DFT-PBEsol gives the (10-11) surface of Mn4Cu (R-3m) (6.4 Å film) (remark: doubtful) an E_surf of 3.26 J m⁻².
DFT-r2SCAN predicts that a neutral Sn vacancy (site 2 of 6) in Sn3Ge2 (Cm) (30-atom cell, Ge-rich) (remark: doubtful: it includes the strain energy of another functional's geometry) has a formation energy E_f of 1.38 eV.
revTPSS gives O substituting for N in GaAlNAs (Pmc21) (25% O) a near-Fermi-level density of states (DOS, window half-width ≈ 0.4 eV) of 0.133 states/eV per atom.
RPBE predicts that the (100) surface of monoclinic InGaO3 (C2/m) (12.7 Å film) has an EA of 4.54 eV.
DFT-r2SCAN gives Mo₃S₆Se₂W (No. 6) (remark: doubtful: it includes the strain energy of another functional's geometry) a ΔEf of -0.89 eV per atom.
PBE+D3(BJ) gives the (11-20) surface of ZnSnBi2 (R3m) (4.6 Å film) an EA of 3.86 eV.
DFT-PBE gives Ni₂Pd₃PtSi₃ (No. 38) (remark: doubtful: it includes the strain energy of another functional's geometry) a ΔEf of -0.64 eV per atom.
DFT-PBEsol predicts that a (112̄0) slab of Al₄GaP₃Sb₂ (No. 160) (6.1 Å thick) has an EA of 5.08 eV.
DFT-PBE predicts that the (001) surface of α-MnS (Fm-3m) (5.1 Å film) (remark: not the ground state) has a total magnetic moment per atom of 2.37 μB per atom.
DFT-PBEsol predicts that Re replacing Cr in CrSi₂ (No. 139) (1/9 substitution) has an a of 3.071 Å, a lattice parameter c of 7.494 Å, a ⟨dNN⟩ (dopant site, 10-fold coordination) of 2.536 Å and a change in average atomic volume of 1.446 %.
rev-vdW-DF2 gives GeSb2STe3 (R3m) (remark: doubtful: the gap is so narrow that the bands may be inverted) a directionally averaged hole effective mass (harmonic mean) of 0.093 m_0.
DFT-PBEsol predicts that a (110) slab of NbRu₂Ta (No. 123) (6.5 Å thick) has a near-Fermi-level density of states (DOS, window half-width ≈ 0.2 eV) of 0.850 states/eV per atom.
HSE06@PBE predicts that a (001) slab of rock salt PbTe (No. 225) (16.4 Å thick) has an EA of 3.63 eV. In experiments on PbTe (cubic, Fm-3m), the electron affinity is 4.6 eV (298 K).
MACE-MPA-0+D3(BJ) (machine-learned potential) predicts that BaCaCu₄O₄ (No. 119) has a ΔEf of -1.43 eV per atom.
DFT-PBEsol gives a (001) slab of GeO₄Si (No. 4) (21.1 Å thick) an E_surf of 1.63 J m⁻².
HSE06@PBE predicts that a (110) slab of chalcopyrite InLiTe₂ (9.2 Å thick) has a calculated bandgap energy of 2.38 eV. Experiment gives bulk InLiTe2 (tetragonal, I-42d) a band gap of 1.5 eV (direct).
DFT (LDA) gives the (100) surface of CrB-type CaSi (Cmcm) (9.0 Å film) an electron work function of 3.50 eV.
DFT-r2SCAN gives neutral O in an interstitial position in cubic Laves phase Al₂Y (48 atoms/cell) a maximum host-atom displacement of 0.181 Å.
DFT-r2SCAN predicts that a (001) slab of ClNa (11.2 Å thick) (remark: doubtful) has a minimum interatomic distance of 2.763 Å.
r²SCAN+D3(BJ)-ATM gives a neutral Ge vacancy in SnGeO4 (P2/c) (24-atom cell, from the pure elements) (remark: doubtful: it includes the strain energy of another functional's geometry) a formation energy E_f of 12.23 eV.
r²SCAN+rVV10 predicts that a (110)-oriented film of MnPtSb (thickness ~11 Å, Re replacing the outermost Mn atoms) has a near-Fermi-level density of states (DOS, window half-width ≈ 0.2 eV) of 0.486 states/eV per atom, a DOS spin polarization near EF of 38.53 % and a highest spin moment of any atom of 4.221 μB.
optB86b-vdW gives PdSbTe (P213) a calculated bandgap energy of 0.00 eV. When PdSbTe (cobaltite type) is measured, the band gap is 0 eV (a metal, no gap).
DFT-PBE predicts that S replacing As in AlAs₂Sc (No. 166) (12.5% S substitution) has an a of 3.779 Å, a lattice parameter c of 18.92 Å, a ⟨dNN⟩ (dopant site, 6-fold coordination) of 2.732 Å and a change in average atomic volume of -1.016 %.
r²SCAN+D3(BJ) predicts that S₃W (No. 130) has an a of 5.799 Å, a lattice parameter c of 11.38 Å, a calculated density of 4.860 g/cm³, an average nearest-neighbor distance of 2.187 Å and a mean spacing of neighbouring layers of 5.691 Å.
r²SCAN+D3(BJ) gives β-GaSe (P63/mmc) a calculated Eg^dir of 1.327 eV. Experiment gives GaSe (P63/mmc) a smallest direct gap of 1.97 eV (powder, diffuse reflectance).
rSCAN predicts that Ga replacing Sb in InMg₄Sb (No. 166) (1/4 substitution) has a near-Fermi-level density of states (DOS, window half-width ≈ 0.4 eV) of 0.206 states/eV per atom.
rev-vdW-DF2 gives HfNbTe₄ (No. 10) a calculated bandgap energy of 0.00 eV.
DFT-PBEsol gives a sheet of Sn4SO3 a ΔEf of -0.94 eV per atom.
DFT-PBE predicts that a sheet of BiSb3Te6 has an EA of 4.24 eV.
rVV10 gives neutral O in an interstitial position in AlB₅N₆ (No. 8) (36 atoms/cell) a maximum host-atom displacement of 0.842 Å.
DFT-PBEsol predicts that Al₃B₃Ga₂N₈ (No. 6) has an a of 5.139 Å, a b of 2.907 Å, a lattice parameter c of 9.466 Å, a calculated density of 4.284 g/cm³, an average nearest-neighbor distance of 1.702 Å and an angle between the a and c axes of the conventional cell of 90.03 deg.
r²SCAN+rVV10 predicts that MoS₂Se₂W (No. 6) has a directionally averaged hole effective mass (harmonic mean) of 0.796 m_0.